Simulation summary

SrSn2Te3 (P-3m1, #164) by DFT (PBEsol) → B_0 42 GPa
(11-20) LaZnSi surface (P-6m2, #187), 10.4 Å thick by PET-OMAD-S (machine-learned potential) → surface energy per unit area 1.08 J/m²
In5AlP5As (Cm, #8), neutral oxygen interstitial defect (O_{i}), calculated in a cell of 36 atoms by HISS+SOC → calculated maximum gap around the Fermi energy 1.923 eV, calculated HOMO-LUMO gap 1.923 eV
NbAu2 (P6/mmm, #191), niobium-site indium (In_{Nb}), substituted fraction x = 1/9 by HSE06 hybrid DFT → D(E) averaged from about 0.4 eV below to about 0.4 eV above E_F 0.342 states/eV per atom
La3NiIn5 (P31m, #157), neutral missing indium atom (V_{In}) (9-fold site), calculated in a cell of 27 atoms by TASK → D(E) averaged from about 0.4 eV below to about 0.4 eV above E_F 0.408 states/eV per atom
(110) HfAlC2 surface (P4/mmm, #123), 13.5 Å thick by optB88-vdW → work function Φ 4.48 eV
(001) Ge5Si surface (P21/m, #11), d_slab = 9.7 Å, hydrogen termination by DFT (PBEsol) → VBM depth below vacuum 4.43 eV
(110) Pb3S2Br2 surface (C2/m, #12), 8.0 Å thick by MS-PBEl → calculated electronic band gap 2.41 eV
Nb14AlB13 (C2, #5) by HSE12 → D(E) averaged from about 0.4 eV below to about 0.4 eV above E_F 0.191 states/eV per atom
M-type LuTaO4 (C2/c, #15), tantalum-site cadmium (Cd_{Ta}), 25% Cd substitution by MVS → cell spin magnetic moment 3.002 μB, maximum local spin moment 0.652 μB
MgCdSSe (P4/mmm, #123), magnesium-site zinc (Zn_{Mg}), substituted fraction x = 1/8 by r2SCAN meta-GGA → D(E) averaged from about 0.4 eV below to about 0.4 eV above E_F 0.077 states/eV per atom
(100) Ag2CuPS4 surface (I-4, #82), 13.8 Å thick by r2SCAN meta-GGA → average nearest-neighbor distance 2.184 Å, vertical distance between the film's topmost and bottommost nuclei 14.42 Å, shortest interatomic distance d_min 1.996 Å
(010) NbW surface (Amm2, #38), 11.2 Å thick by HSE06 hybrid DFT (remark: doubtful: it includes the strain energy of another functional's geometry) → surface energy per unit area 3.54 J/m²
Ni2HfGe2 (I4/mmm, #139), nickel-site copper (Cu_{Ni}), 25% Cu substitution by PBEsol+DMFT → largest local d moment surviving at long times in the paramagnet 0.051 μB, largest instantaneous d-shell magnetic moment 0.958 μB
MgHf2Pd9 (P4/mmm), neutral Pd-on-Hf antisite, 24-atom cell, from the pure elements by DFT (PBEsol) → formation energy E_f 3.99 eV
RbGeO6I (P312), neutral Ge interstitial, 27-atom cell, from the pure elements by OFR2 (remark: doubtful: it includes the strain energy of another functional's geometry) → formation energy E_f 0.52 eV
La2Pd4AgSb3 (P-4m2, #115) by MGGAC → D(E) averaged from about 0.4 eV below to about 0.4 eV above E_F 0.394 states/eV per atom
Sc2S3 (Fddd), Se substituting for S (site 2 of 2), 1 in 24 by TM → calculated maximum gap around the Fermi energy 1.125 eV, calculated HOMO-LUMO gap 1.125 eV [observed: undoped Sc2S3 (Fddd): band gap = 2.53 eV (powder, diffuse reflection spectroscopy)]
(110) TaWGe2Si2 surface (P4/mmm, #123), 6.9 Å thick by DFT (PBEsol) → surface energy per unit area 2.21 J/m²
Hf2PtNiSi2 (R3m), (11-20) surface, 8.3 Å film by r2SCAN+rVV10 → surface energy per unit area 2.55 J/m²
Li2TlI3 (P-4m2, #115), neutral native iodine interstitial (I_{i}), 48-site supercell, all Δμ = 0 relative to the elemental phases by DFT (PBEsol) → formation energy E_f 0.75 eV
(100) ZrTiPd surface (I4mm, #107), 7.9 Å thick by DFT (PBEsol) → work function Φ 3.85 eV
Ru4Ir4Co (I4/mmm, #139), neutral cobalt-on-ruthenium antisite (Co_{Ru}), calculated in a cell of 27 atoms by r2SCAN meta-GGA → mean outward displacement of first-shell atoms from the defect site -0.005 Å, max. displacement of host atoms 0.019 Å
(100) PtZn3 surface (I4/mmm, #139), 5.7 Å thick by AM05 (remark: doubtful) → D(E) averaged from about 0.2 eV below to about 0.2 eV above E_F 0.263 states/eV per atom
(010) Sc2IrCoGa4 surface (Amm2, #38), 6.1 Å thick by HSE06 hybrid DFT → D(E) averaged from about 0.2 eV below to about 0.2 eV above E_F 0.570 states/eV per atom
(110) NiAl4 surface (I4/mmm, #139), 3.9 Å thick by DFT-LDA → surface energy per unit area 1.54 J/m²
B6Sb (R-3m, #166) by r2SCAN meta-GGA → orientationally averaged effective hole mass (harmonic average) 0.494 m_e
Mn8Si (I4/mmm), (110) surface, 15.6 Å film by DFT (PBEsol) (remark: doubtful) → magnetization M 0.09 μB per atom
MgPd5Al2 (Fmmm, #69) by PET-OMat-S (machine-learned potential) → cell volume per atom 15.1 Å³/atom
thortveitite-type Ca2As2O7 (C2/m), (110) surface, 11.1 Å film by MACE-MPA-0+D3(BJ) (machine-learned potential) (remark: doubtful: the cells may differ in a second way, such as a distortion that only some of them made, so their differences needn't come from the stated change) → surface energy per unit area 0.77 J/m²
(11-20) CoNiCuAl2 surface (P3m1, #156), 5.9 Å thick by r2SCAN meta-GGA → average nearest-neighbor distance 2.365 Å, vertical distance between the film's topmost and bottommost nuclei 3.991 Å, shortest interatomic distance d_min 2.298 Å
A15 Ta3Au (Pm-3n), Co substituting for Au, 1 in 8 by r2SCAN meta-GGA → lattice parameter a 5.192 Å, mean distance between the dopant and its 12 nearest neighbours 2.825 Å, ΔV/V (per-atom volumes) -1.041 %